DFT results

With r²SCAN+rVV10, we obtain for SmGa2 [P6/mmm, No. 191] a cell volume per atom of 21.4 A^3/atom. Experimentally, it has a volume of 21.66 Å³/atom (diffraction).
Calculations on HgZn4S5 [R3m, No. 160] with r²SCAN+rVV10 yield a cell volume per atom of 20.5 A^3/atom.
With r²SCAN+U, we obtain for maxwellite-type NaFe(SO4)F a cell volume per atom of 12.0 A^3/atom.
With r²SCAN+U, we obtain for Rb16Fe15TiF48 [I4/mmm, No. 139] a cell volume per atom of 14.6 A^3/atom.
With r2SCAN meta-GGA, we obtain for NiPt2Zn [P4/mmm, No. 123] a cell volume per atom of 13.6 A^3/atom.
With r²SCAN+U, we obtain for zinc chromite [Fd-3m, No. 227] a cell volume per atom of 10.3 A^3/atom. As measured, it has a volume of 10.32 Å³/atom (298 K, diffraction).
Calculations on Zr8NbSi7O32 [I-4, No. 82] with r2SCAN meta-GGA yield a cell volume per atom of 10.1 A^3/atom.
Calculations on Y13Co2 [C2/m, No. 12] with r2SCAN meta-GGA yield a cell volume per atom of 30.3 A^3/atom.
Calculations on ScSbO4 [Cmmm, No. 65] with r2SCAN meta-GGA yield a cell volume per atom of 11.9 A^3/atom.
With vdW-DF-cx, we obtain for orthorhombic germanium monoselenide a cell volume per atom of 22.4 A^3/atom. Experiment gives it a volume of 22.91 Å³/atom (diffraction).
Calculations on Cs2MnTe2 [Ibam, No. 72] with r²SCAN+rVV10 yield a cell volume per atom of 42.8 A^3/atom. As measured, it has a volume of 43.20 Å³/atom (diffraction).
Calculations on thallium bismuth disulfide [R-3m, No. 166] with HSE06 hybrid DFT yield a cell volume per atom of 27.3 A^3/atom. Experimentally, it has a volume of 26.59 Å³/atom (295 K, diffraction).
Calculations on Ag3Au2Sn [Fddd, No. 70] with r2SCAN meta-GGA yield a cell volume per atom of 18.3 A^3/atom.
With r2SCAN meta-GGA, we obtain for Cd3ZnS4 [P-43m, No. 215] a cell volume per atom of 23.8 A^3/atom.
Calculations on Ca7SnGe16O40 [Cm, No. 8] with r²SCANh yield a cell volume per atom of 10.8 A^3/atom.
With r2SCAN meta-GGA, we obtain for La2Ir2Ga [Cmce, No. 64] a cell volume per atom of 22.2 A^3/atom.
With r²SCAN+rVV10, we obtain for TiGeO4 [P-42_1m, No. 113] a cell volume per atom of 9.8 A^3/atom.
With r2SCAN meta-GGA, we obtain for Y4HfIr5 [P4/mmm, No. 123] a cell volume per atom of 19.4 A^3/atom.
With r2SCAN meta-GGA, we obtain for Ba7Sr5Mo4N16 [P2_1, No. 4] a cell volume per atom of 20.0 A^3/atom.
With r²SCAN+rVV10, we obtain for L21 Co2TaGa a cell volume per atom of 12.8 A^3/atom. In the lab, it shows a volume of 12.99 Å³/atom (diffraction).
With r²SCAN+rVV10, we obtain for Ag2ZnSiTe4 [I-42m, No. 121] a cell volume per atom of 29.4 A^3/atom.
With r2SCAN meta-GGA, we obtain for vanadium hemicarbide [P-3m1, No. 164] a cell volume per atom of 10.8 A^3/atom. Experiment gives V2C (Pbcn) a volume of 10.99 Å³/atom (diffraction).
Calculations on CaLaCo4As4 [P4/mmm] with DFT (PBEsol) yield a cell volume per atom of 16.2 A^3/atom.
With r²SCAN+U, we obtain for Sr2V3O9 [Cc] a cell volume per atom of 13.2 A^3/atom.